Ni5Ag (space group P4/mmm), on the lattice of Pd5Ag; PBEsol (remark: doubtful: a control may not isolate what it is meant to, or may not be quite as described); DOS near EF (about ±0.2 eV): 1.717 states/eV per atom; degree of spin polarisation around EF: -78.80 %; maximum local spin moment: 0.728 μ_B
NaHSe (sodium hydrogen selenide) (space group Ama2); PBEsol; atomic volume: 25 Å^3/atom
CsSrH2F (space group P4/mmm); r2SCAN+D3(BJ)-ATM; electron effective mass: 0.46 m₀
YCN2F (space group Cmcm); r²SCAN; transverse acoustic velocity vT in polycrystalline form: 3.612 km s⁻¹; Debye temperature from elastic wave velocities: 525.2 K
cubic mercury telluride (space group F-43m), at 4 GPa; PBEsol; atomic volume: 32 Å^3/atom [measured: HgTe (F-43m) at ambient pressure: volume 33.85 Å³/atom (diffraction)]
VCo2Zn (space group Fm-3m); PBEsol; heat of formation: -0.2 eV per atom
La2NiCu (space group Amm2); PBEsol; transverse acoustic velocity vT in polycrystalline form: 1.330 km s⁻¹; Debye temperature from elastic wave velocities: 157.6 K
BaYBS4 (space group C2/m), on the lattice of BaBiBS4; PBEsol; lowest Γ-point phonon frequency excluding acoustic modes (imaginary reported as negative): -68.04 cm-1; relative permittivity εr (electronic contribution, averaged over directions): 5.798; isotropically averaged refractive index n(λ → ∞): 2.408
CrAu5 (space group Cmmm), on the lattice of WAu5; r2SCAN+rVV10; net magnetic moment μ: 0.7 Bohr magnetons per atom
BaWN3 (space group C2/m); HSE06; calculated Eg (direct): 2.094 eV
Sc4Si3GeO14 (space group Pm); MACE-MPA-0 (machine-learned potential); heat of formation: -3.1 eV per atom
BiSeO (space group I4/mmm); PBEsol (remark: doubtful: the gap is so narrow that the bands may be inverted); mh* (harmonic average over directions): 0.588 m₀